Simulation summary

We ran r²SCAN+rVV10 on NdO(OH) (P2<sub>1</sub>, #4) and found that its compression modulus is 92 GPa.

We ran r2SCAN on Li3Pd2CuH9 (P-3m1) and found that its compression modulus is 87 GPa.

We ran r²SCAN+rVV10 on the CsDyS<sub>2</sub>(10-14) surface (R-3m, #166) (remark: 4f levels left out) and found that its ionization potential is 4.50 eV.

When Cs2TeO3 (P-3) is calculated with r2SCAN, the compression modulus is 21 GPa.

We ran r²SCANh on MgNiO2 (P4/mmm) and found that its magnetic moment is 0.00 μB per atom.

When RaBaCe<sub>2</sub>As<sub>4</sub> (Imma, #74) is calculated with r²SCAN+rVV10, the modulus of elasticity in shear is 31 GPa and the elastic modulus is 79 GPa.

When As<sub>3</sub>Se<sub>2</sub> (R-3m, #166) is calculated with r²SCAN+rVV10, the magnetic moment is 0.00 μB per atom.

We ran r2SCAN on KSrTiTaO6 (F-43m) and found that its enthalpy of formation is -3.17 eV atom⁻¹.

When β-manganese(IV) oxide is calculated with r2SCAN, the enthalpy of formation is -2.01 eV atom⁻¹. When it is measured, the formation enthalpy is -520.9 kJ/mol (pyrolusite, 298 K).

We ran r2SCAN on the Ge<sub>2</sub>Se(100) surface (Cmmm, #65) and found that its specific surface energy is 0.49 J m⁻².

We ran r2SCAN on AcVO<sub>4</sub> (P2<sub>1</sub>/c, #14) and found that its cell volume per atom is 14.7 Å³/atom.

We ran r2SCAN on ZnInGaAsPS (Cm, #8) and found that its enthalpy of formation is -0.55 eV atom⁻¹.

We ran r2SCAN on Ti4N4IBr3 (P4mm) and found that its calculated band gap E<sub>g</sub> is 0.44 eV.

We ran r²SCAN+rVV10 on KTlGa<sub>2</sub>Te<sub>3</sub> (P2/m, #10) and found that its compression modulus is 25 GPa.

When Al<sub>6</sub>As<sub>4</sub>O<sub>15</sub> (C2/c, #15) is calculated with HSE06, the calculated band gap E<sub>g</sub> is 5.21 eV.

When SiPOF<sub>5</sub> (Cm, #8) is calculated with BSE on r²SCAN, the phosphorus K-edge XANES linear dichroic signal is 1.82 Mb and the Bethe-Salpeter exciton binding energy E<sub>b</sub> of the first P 1s absorption peak is 6.5 eV.

We ran PBEsol, with HSE06's band energies on GeSi<sub>3</sub>C<sub>4</sub> (P-4m2, #115) (carriers: electrons) and found that its acoustic phonon contribution to electron resistivity (to the nearest 5%) is 30 % and its m*<sub>DOS</sub> (electrons, HSE06 bands) is 0.47 m₀.

We ran r2SCAN on BaSr<sub>2</sub>GaO<sub>4</sub>F (I4/mcm, #140) and found that its compression modulus is 96 GPa.

When zinc blende aluminium arsenide (F-43m, #216) is calculated with fully quasi-harmonic phonons in HSE06 (with r²SCAN's k-mesh correction), the directionally averaged coefficient of linear thermal expansion at 300 K from HSE06 within the full quasiharmonic approximation is 4.1 ×10⁻⁶ K⁻¹. In the lab, AlAs (F-43m) shows a linear thermal expansion coefficient of 5.2 10⁻⁶/K (300 K).

When Na2YO2F (P-3m1) is calculated with evGW0 from r²SCAN, the E<sub>g</sub>^dir (evGW₀) is 7.43 eV.

When DyMgNi<sub>4</sub> (F-43m, #216) is calculated with r2SCAN, the ratio of the two largest principal plasma energies (smaller/larger) is 1, the fraction of incident solar radiation absorbed by a flat surface is 37 %, the T<sub>vis</sub> (daylight, 10 nm thick film) is 30 %, the plasmonic FOM (−Re ε/Im ε) at 633 nm is 0.67, the reflectance R at λ = 633 nm is 67 % and the variation of reflectance R with polarisation at 633 nm is 0 points.

When MgB<sub>2</sub>O<sub>4</sub> (magnesium metaborate) (R-3, #148) is calculated with r2SCAN, the modulus of elasticity in shear is 92 GPa and the elastic modulus is 238 GPa.

We ran r2SCAN on Ti<sub>3</sub>C<sub>2</sub>Se (P-3m1, #164) and found that its enthalpy of formation is -1.08 eV atom⁻¹.

When BiScO3 (R-3) is calculated with vdW-DF-cx, the magnetic moment is 0.00 μB per atom.

We ran r²SCAN+U on CaCu<sub>3</sub>O<sub>4</sub> (Pm-3n, #223) and found that its modulus of elasticity in shear is 70 GPa and its elastic modulus is 184 GPa.

We ran r2SCAN on Lu<sub>2</sub>Sc<sub>4</sub>SiS<sub>5</sub> (Cm, #8) and found that its cell volume per atom is 18.9 Å³/atom.

We ran HSE06, on the structure from r²SCAN+rVV10 on Sb<sub>2</sub>S<sub>3</sub> (diantimony trisulfide) (R-3m, #166) and found that its optical dielectric constant ε<sub>∞</sub> calculated with HSE06 is 14.61. In the lab, Sb2S3 (Pnma) shows an electronic permittivity of 7.2 (in the basal plane, 320 K, infrared reflectance).

We ran HSE06 on InGa<sub>3</sub>N<sub>4</sub> (I-42m, #121) and found that its calculated direct band gap is 2.15 eV and its calculated E<sub>g</sub>^SOC is 2.14 eV. Measurements on In0.25Ga0.75N (alloy, wurtzite, P63mc) find a band gap of 2.71 eV (film, spectroscopic ellipsometry). Measurements on InGa3N4 (alloy, P63mc) find a band gap of 2.55 eV (film, 105 nm, 295 K, optical transmission).

When Sc4As3Te (P63/mmc) is calculated with r2SCAN, the magnetic moment is 0.00 μB per atom.

We ran Boltzmann equation in r²SCAN on La<sub>4</sub>BiO<sub>4</sub>I (C2/m, #12) (temperature: 300) and found that its r2SCAN BTE lattice thermal conductivity at 300 K, averaged over x, y and z is 2.97 W/m·K, its minimum over directions of the lattice thermal conductivity κ<sub>l</sub> at 300 K from r2SCAN Boltzmann transport is 1.70 W/m·K, its ratio of κ<sub>L</sub> in the most conductive direction to that in the least conductive at 300 K (Boltzmann transport, r²SCAN) is 2.46, its mean relative phonon linewidth at 300 K (BTE, r2SCAN) is 2.10 % and its fraction of the phonon thermal conductivity carried by interband tunneling at 300 K (r2SCAN BTE) is 6.00 %.

When AgTaI<sub>6</sub> (R-3, #148) is calculated with r²SCAN+rVV10, the modulus of elasticity in shear is 12 GPa and the elastic modulus is 30 GPa.

When the (10-2) facet of Na<sub>2</sub>CS<sub>3</sub> (disodium trithiocarbonate) (C2/c, #15) is calculated with r2SCAN, the specific surface energy is 0.11 J m⁻².